First-principles data

* SnSiSe4 in I-4: PBE average electron effective mass 0.81 mₑ
* ordered Sc0.5In0.5N in P4/mmm, tetragonal: PBEsol formation energy -0.9 eV per atom
* PbGeBi2 in R3m, rhombohedral: PET-MAD-S 1.6 (machine-learned potential) (remark: doubtful: it relaxed to a cell whose proportions differ from the given one's by over 8%) G_Hill 2.21 GPa, Hill-averaged Young's modulus 6.47 GPa, elastic stiffness coefficient c11 32.92 GPa, elastic stiffness coefficient c12 30.14 GPa, elastic stiffness coefficient c13 30.12 GPa, elastic stiffness coefficient c33 38.46 GPa
* magnesium cadmium zinc oxide MgCdZn3O5 in R3m, rhombohedral, -3% (10-10) biaxial strain: PBE volume 13 Å3/atom
* SnGeSSe in Pmc21, orthorhombic: rVV10 average electron effective mass 0.28 mₑ
* PbTiO3 in R3m, on the lattice of BaTiO3: PBE lowest optical phonon frequency at Γ (imaginary shown as negative) 57.03 cm^-1
* Ti-Au compound TiAu in Pm-3m, cubic, lattice fixed to that of TiPt: PBEsol DOS within ~0.2 eV of EF 1.507 states/eV per atom, average band velocity magnitude at EF 3.006 10⁵ m/s, spin polarisation of the electronic states near the Fermi level 12.12 %, highest spin moment of any atom 0.226 Bohr magnetons; vs expt.: unstrained TiAu (orthorhombic Pmma): ordered moment = 0.15 μB (for Ti, neutron diffraction)
* PdNi3Si4 in Pmc21: SevenNet-l3i5 (machine-learned potential) G_Hill 44.86 GPa, Hill-averaged Young's modulus 123.2 GPa, ν (Hill average) 0.373, isotropic aggregate VP 5.925 km s⁻¹, transverse sound velocity vt of the polycrystalline aggregate 2.663 km s⁻¹, θD^el 380.8 K
* gallium arsenide GaAs in I4mm, tetragonal, pressurized to 1.5 GPa: optB88-vdW lowest optical phonon frequency at Γ (imaginary shown as negative) 142.0 cm^-1
* Pt-Cu-Al compound PtCu5Al2 in R-3m, rhombohedral, pressurized to 2 GPa: EAM (force field) volume 13 Å3/atom
* Cd2HgTe3 in P3m1: PBE (remark: doubtful: the gap is so narrow that the bands may be crossed or inverted) calculated smallest direct gap 0.092 eV
* magnesium nickel oxide MgNiO2 in Fd-3m, cubic: PW91 harmonic mean of the directional hole effective masses 1.633 mₑ, highest spin moment of any atom 1.546 Bohr magnetons
* ordered Zr0.4Ti0.6N in R-3m, rhombohedral, +1.5% (0001) biaxial strain: PBEsol volume 10 Å3/atom
* hafnium niobium carbide Hf7NbC4 in R3m, rhombohedral: PBE volume 16 Å3/atom
* yttrium scandium oxide Y3ScO6 in R3, rhombohedral, +0.5% (10-10) biaxial strain: LDA average electron effective mass 0.68 mₑ
* WMoCo2 in Cmmm: PBEsol DOS within ~0.2 eV of EF 0.584 states/eV per atom, average band velocity magnitude at EF 4.994 10⁵ m/s
* tin titanium oxide SnTiO3 in Amm2, orthorhombic, pressurized to 2.5 GPa: PBEsol unit-cell parameter a 3.830 angstrom, unit-cell parameter b 5.563 angstrom, lattice parameter c 5.701 angstrom, mass per unit volume 5.866 g/cm^3, average nearest-neighbor distance ⟨dNN⟩ 1.927 angstrom, largest Sn–ligand distance in the first coordination shell 2.477 angstrom
* Ta-Ti-Ru-Co compound TaTiRu2Co2 in Imm2, orthorhombic, -4.5% biaxial (010) strain at constant perpendicular cell length: rev-vdW-DF2 DOS within ~0.2 eV of EF 1.111 states/eV per atom, strain energy 110.5 meV atom⁻¹, average in-plane stress (tensile positive) -31.92 GPa
* ordered W0.5Mo0.5Te2 in P-6m2, hexagonal: TPSS calculated smallest direct gap 0.987 eV
* calcium nitride CaN2 in I4/mmm, tetragonal: RPBE calculated Eg 0.0 eV
* palladium nickel silicide PdNiSi2 in Pmn21, orthorhombic: SevenNet-0 (machine-learned potential) (remark: doubtful: it relaxed to a cell whose proportions differ from the given one's by over 8%) bulk modulus 150 GPa
* barium scandium niobium selenide Ba4ScNbSe8 in C2/m, monoclinic: PBE mean distance between the Ba site and its first-shell neighbors 3.478 angstrom
* AlBP2 in P-6m2, hexagonal, lattice fixed to that of AlBAs2: PBE+D3(BJ) average nearest-neighbor distance ⟨dNN⟩ 2.147 angstrom, avg. NN distance at the P site (3 neighbors) 2.175 angstrom
* ordered Hf0.5Ti0.5O2 in I-4m2, tetragonal, -1% (001) biaxial strain: LDA+U strain energy 2.303 meV atom⁻¹, average in-plane stress (tensile positive) -2.964 GPa